Simulation summary

Task: estimate the HSE06 result for KSi₂P₃ (#15).
Answer: computed direct gap E_g^dir 1.82 eV

Q: What does r2SCANh give for Ta3N5 (Cmcm) (remark: the highest of several in any direction)?
A: The LO phonon frequency at Γ is 975 cm^-1.

Task: estimate the BEEF-vdW result for KSb₅S₈ (#7).
Answer: cell parameter a 8.681 Å, unit-cell parameter b 20.097 Å, lattice parameter c 12.710 Å and β 132.71 deg

Q: What does r2SCAN give for Mn2Al3Si3O11(OH)3 (P21/m)?
A: The compression modulus is 147 GPa.

Q: What does AM05 give for monoclinic CaSi₂O₅?
A: The cell parameter a is 6.382 Å, the unit-cell parameter b is 8.398 Å, the lattice parameter c is 6.593 Å and the β is 113.61 deg.
In the lab, it shows a = 6.342 Å (single crystal, single-crystal X-ray diffraction at room pressure, on the paper's own axes).

Task: estimate the r2SCAN result for calcite-type VBO3 (R-3c).
Answer: heat of formation -2.62 eV/atom

Q: What does r2SCAN0 give for A-type cerium(III) oxide?
A: The heat of formation is -3.80 eV/atom.
As measured, it has a formation enthalpy of -445 kcal/mol (298 K).

Q: What does r2SCAN+U give for Y-123 (yttrium barium copper oxide) (remark: in its own antiferromagnetic order)?
A: The magnetic moment is 0.00 μB/atom.

Q: What does r2SCAN+rVV10 give for FeB-type titanium monosilicide?
A: The cohesive energy is 5.68 eV/atom.

Q: What does LAK give for D023 ZrAl3 (I4/mmm)?
A: The heat of formation is -0.52 eV/atom.
Experimentally, it has a formation enthalpy of -206.4 kJ/mol, or -0.5348 eV/atom (D023 tetragonal (tI16), 298 K, solution calorimetry in liquid Al).

Q: What does HSE06 give for Pd2ZrGa (Fm-3m)?
A: The cell parameter a is 6.409 Å.
In experiments on it, a = 6.375 Å (polycrystal, powder XRD).

Q: What does r2SCAN-L give for Ru₂Ge₃ (#116)?
A: The computed direct gap E_g^dir is 0.45 eV.
Experimentally, Ru2Ge3 (P-4c2) has a band gap of 0.34 eV (tetragonal (high-temperature), high-temperature phase, from resistivity, resistivity vs temperature).